According to WC, a (100) slab of tetragonal MgRbSb (space group P4/nmm, no. 129) (t_film = 17.0 Å) has an ionization potential of 3.37 eV. At the LDA level, a (11-20) slab of rhombohedral ordered In0.25Al0.75Sb (space group R3m, no. 160) (t_film = 4.4 Å) shows an ionization potential of 5.13 eV. According to HSE, the (100) surface of Zn2SiF8 (space group C2/m) (8.7 Å film) has an ionization potential of 9.86 eV. At the LDA level, an isolated sheet of monoclinic Sn2S3 (tin sesquisulfide) (space group P21/m, no. 11) (thickness of 2 layers) shows an ionization potential of 5.70 eV. As measured, Sn2S3 (Pnma) has an ionisation energy of 4.66 eV (single crystal, XPS valence band edge and secondary electron cutoff). According to HSE06+D3, a sheet of In2SeS (space group P63mc) (2 layers) has an ionization potential of 6.34 eV. At the LDA level, an isolated sheet of triclinic ScSe2 (space group P-1, no. 2) (thickness of 2 layers) shows an ionization potential of 6.27 eV. According to HSE, a (010) slab of monoclinic BiCuSe3Sn (space group P21/m, no. 11) (t_film = 8.1 Å) has an ionization potential of 5.46 eV. At the HSE03+SOC level, a (001) slab of triclinic GeSc2Te4 (space group P-1, no. 2) (t_film = 12.8 Å) shows an ionization potential of 5.12 eV. According to MS0, the (11-20) surface of HgGeSe (space group P3m1) (9.8 Å film) has an ionization potential of 4.70 eV. According to GGA-PBEsol, a (100) slab of tetragonal Br5InNa4 (space group I4/m, no. 87) (t_film = 4.8 Å) has an ionization potential of 4.45 eV. According to optPBE-vdW, an isolated sheet of ordered W0.4Mo0.6S1.8Se0.2 (remark: doubtful) has an ionization potential of 5.90 eV. At the GGA-PBEsol level, an isolated sheet of Bi2S2Se shows an ionization potential of 6.38 eV. According to HSE, a (100) slab of tetragonal ordered In0.2Ga0.8Sb (space group I-4, no. 82) (t_film = 4.9 Å) has an ionization potential of 4.57 eV. At the HISS level, a (010) slab of monoclinic AsBi3S3 (space group P21/m, no. 11) (t_film = 4.1 Å) shows an ionization potential of 5.80 eV. According to HSE, a (11-20) slab of rhombohedral AcKSeTe (space group R3m, no. 160) (t_film = 9.3 Å) has an ionization potential of 4.87 eV. At the r²SCAN level, a (10-10) slab of hexagonal Br3FrMn (space group P63/mmc, no. 194) (t_film = 19.8 Å) (remark: not the ground state) shows an ionization potential of 5.01 eV. According to LDA, an isolated sheet of monoclinic I2NbSeTe (space group C2/m, no. 12) (thickness of 2 layers) has an ionization potential of 4.85 eV. According to vdW-DF3-opt1, a (100) slab of monoclinic KSTl (space group P21/m, no. 11) (t_film = 22.2 Å) has an ionization potential of 3.55 eV. At the HISS+SOC level, a (010) slab of monoclinic CdHg2S3 (space group Cc, no. 9) (t_film = 18.6 Å) shows an ionization potential of 6.45 eV. At the r²SCAN+D4 level, a (101) slab of tetragonal F4O2Rb2Te (space group I4/m, no. 87) (t_film = 15.3 Å) shows an ionization potential of 6.63 eV. At the LDA level, a (0001) slab of hexagonal Li2SiZn (space group P63/mmc, no. 194) (t_film = 4.1 Å) shows an ionization potential of 1.76 eV. At the rev-vdW-DF2 level, an isolated sheet of trigonal InSiTe3 (space group P-31m, no. 162) (thickness of 2 layers) shows an ionization potential of 5.31 eV. According to N12-SX, a (10-10) slab of rhombohedral KN3 (potassium azide) (space group R-3m, no. 166) (t_film = 10.7 Å) has an ionization potential of 4.54 eV. At the LDA level, a (010) slab of monoclinic Bi2ClInS4 (space group C2/m, no. 12) (t_film = 7.8 Å) shows an ionization potential of 6.26 eV.